* GaAuBr$_{4}$ (space group Cmmm, no. 65): DFT (LDA) (remark: doubtful: it includes the strain energy of another functional's geometry) formation energy -0.66 eV/atom
* Ga$_{10}$P$_{8}$SbAs (space group Pm, no. 6): DFT-PBE (remark: doubtful: the gap is so narrow that the bands may be inverted) hole mass (harmonic mean over directions) 0.167 m_e
* Bi$_{2}$Sn$_{6}$AuPd (space group P2, no. 3), -1.2% isotropic strain within the (100) plane: DFT-PBEsol calculated band gap 0.00 eV
* α-quartz GeO$_{2}$: PBEsol+D3(BJ) energy relative to the P3221 structure 0.00 meV/atom
* NiCoIrSi$_{6}$ (space group P3m1, no. 156): SevenNet-0 (machine-learned potential) (remark: without LO-TO splitting) highest zone-center phonon frequency 378 cm-1
* beta′-RuNb, uniaxial strain ∥ [110]: +2.4%, transverse dimensions constant: PET-OMat-S (machine-learned potential) energy relative to the unstrained cell 8.123 meV/atom, uniaxial stress, positive in tension 6.555 GPa
* hexagonal-diamond Ge (space group P6$_{3}$/mmc, no. 194): LAK (remark: without LO-TO splitting) highest zone-center phonon frequency 292 cm-1; vs measured: highest zone-centre phonon 299 cm⁻¹ (4-layer polytype, powder, Raman)
* Co$_{8}$Nb$_{3}$Ti (space group P$\bar{4}$m2, no. 115), -1.5% isotropic strain within the (001) plane: PBE+rVV10L (remark: doubtful: it includes the strain energy of another functional's geometry) energy relative to the unstrained cell 4.694 meV/atom
* CsGeI$_{2}$Br (space group Pmmm, no. 47), +1.6% isotropic strain within the (001) plane: DFT-PBEsol lattice constant a 4.402 Å, lattice constant b 5.548 Å, lattice constant c 7.873 Å, density 4.657 g/cm³, mean distance to the nearest neighbour 3.098 Å, shortest distance from I to its first shell of neighbours 3.002 Å
* Ag$_{3}$AsS$_{3}$ (space group R3c, no. 161): DFT-PBEsol mean electronic relative permittivity 9.714, long-wavelength refractive index (mean over directions) 3.117; vs measured: electronic permittivity 7.45 (proustite, in the basal plane, 295 K), refractive index 2.89 (proustite, mean of principal indices)
* Zr2TaC (space group P63/mmc): DFT-PBEsol density of states within about 0.2 eV of the Fermi level 0.915 states/eV per atom
* Zr$_{3}$SiO$_{4}$ (space group Imm2, no. 44): DFT-PBE volume 13.0 Å³/atom
* ordered GaP$_{0.6}$As$_{0.4}$ (space group R3m, no. 160): GFN1-xTB (tight binding) bulk modulus 64 GPa
* V$_{3}$Ta$_{3}$B$_{8}$ (space group Cm, no. 8), -2.4% isotropic strain within the (001) plane: MACE-MPA-0 (machine-learned potential) energy relative to the unstrained cell 22.68 meV/atom, mean in-plane stress, positive in tension -16.08 GPa
* Ti$_{2}$Y$_{2}$O$_{5}$S$_{2}$ (space group I4/mmm, no. 139), under an applied pressure of 4 GPa: DFT-PBEsol volume 14.1 Å³/atom
* YMn6Sn6 (space group P6/mmm), +2.4% uniaxial strain along [0001]: DFT-PBE calculated band gap 0.00 eV